Calculated properties

With WC, we obtain for Mg₂CrMoO₈ (space group Amm2) a calculated band gap of 2.63 eV. Calculations on zinc blende silicon carbide with PBE0 yield a calculated band gap of 3.01 eV. Measurements on SiC (F-43m) find a band gap of 2.4 eV (3C, 300 K). With r²SCAN+rVV10, we obtain for the (001) surface of B20 NiSi (space group P213) (6.7 Å film) a calculated band gap of 0.00 eV. As measured, bulk NiSi (Pnma) has a band gap of 0 eV (metallic, no gap). With HSE06, we obtain for a sheet of PtS2 (space group P-3m1) (1 layer) a calculated band gap of 2.73 eV. Measurements on PtS2 (1T layered, P-3m1) find a band gap of 1.03 eV (few layers, film, 3.8 nm, 77 K, STS). With HSE06@PBE, we obtain for rhombohedral LN (space group R3c) a calculated band gap of 5.46 eV. As measured, it has an optical gap of 3.85 eV (single crystal, congruent composition, absorption edge at 322 nm). Calculations on ordered In₀.₂₅Al₀.₇₅N (space group Cm) with r²SCAN yield a calculated band gap of 2.76 eV. Calculations on SnSi5 (space group P3m1) with r²SCAN yield a calculated band gap of 0.20 eV. With PBE, we obtain for the (100) surface plane of B19 TiPt (11.6 Å slab) a calculated band gap of 0.00 eV. With HSE06+D3(BJ), we obtain for a (110)-oriented slab of zinc sulphide (≈10 Å thick, S → O substitution at the outermost S sites) a calculated band gap of 2.50 eV. Calculations on a 2D sheet of Sc₂Se₂Te (space group R3m) (3-layer slab) with HSE06 yield a calculated band gap of 0.84 eV. Calculations on a 2D sheet of tungsten disulphide (space group P6₃/mmc) (layer number N = 1) with rev-vdW-DF2 yield a calculated band gap of 1.92 eV. As measured, WS2 (P63/mmc) has a band gap of 1.82 eV (film, 2 layers). Calculations on the (001) surface plane of cotunnite-type thorium(IV) sulfide (8.6 Å slab) with HSE03 yield a calculated band gap of 3.67 eV.